DFT results

compound	symmetry	method	remark	ΔEf [eV/atom]	lab value
orthorhombic CdHg2Te3	Imm2, #44	MACE-MPA-0 (machine-learned potential)	-	-0.29	-
cubic TiGa3N4	Pm-3m, #221	SevenNet-l3i5 (machine-learned potential)	-	-0.38	-
NaSb2	C2/m	TPSS	doubtful: it includes the strain energy of another functional's geometry	-0.20	-
tetragonal SnZnTe2	I4/mcm, #140	DFT-LDA	-	0.11	-
petedunnite (CaZnSi2O6)	C2/c	DFT-LDA	-	-3.00	-
tetragonal NiGa2Te4	P-42m, #111	SCAN	doubtful: it includes the strain energy of another functional's geometry	-0.18	-
orthorhombic Ti4Si3Ge	Cmmm, #65	PET-OMAD-S (machine-learned potential)	-	-0.60	-
cubic Rb2OsBr6	Fm-3m, #225	DFT-LDA	-	-1.21	-
orthorhombic Ho2Mn3Si	Cmcm, #63	DFT (PBE)	-	-0.21	-
L12 Pt3In	-	DFT (PBEsol)	-	-0.37	-
tetragonal NbAs	I4_1md, #109	revPBE	doubtful: it includes the strain energy of another functional's geometry	-0.63	-
trigonal In2GaP2Sb	P3m1, #156	DFT-LDA	doubtful: it includes the strain energy of another functional's geometry	-0.19	-
KLiTaNbO6	R3	PW91	-	-2.67	-
monoclinic Dy2Fe14Ga3C2	C2/m, #12	DFT (PBE)	-	-0.15	-
monoclinic Pb2O3	P2_1/c, #14	DFT (PBEsol)	-	-1.10	formation enthalpy -491.7 kJ/mol (298 K)
orthorhombic SiSn	Imm2, #44	SevenNet-0 (machine-learned potential)	-	0.16	-
orthorhombic BaCaTi2O6	Imm2, #44	SevenNet-l3i5+D3(BJ) (machine-learned potential)	-	-3.17	-
tetragonal Cd2TeSe	P4mm, #99	rVV10	-	-0.36	-
trigonal HfZr2N3	P-3m1, #164	r2SCAN meta-GGA	doubtful: it includes the strain energy of another functional's geometry	-1.98	-
monoclinic Co3IrSi8	C2/m, #12	DFT-LDA	doubtful: it includes the strain energy of another functional's geometry	-0.58	-
NiSi	Fm-3m	r2SCAN meta-GGA	doubtful: it includes the strain energy of another functional's geometry	0.12	NiSi (Pnma): formation enthalpy -86.3 kJ/mol, or -0.447 eV/atom
monoclinic TiNb2N3	C2/m, #12	DFT (PBEsol)	-	-1.43	-
rhombohedral Cd5S4Te	R-3m, #166	PET-MAD-S 1.6 (machine-learned potential)	-	-0.66	-
NbZr2Ta5Si4	Cmm2	revTPSS	doubtful: it includes the strain energy of another functional's geometry	-0.69	-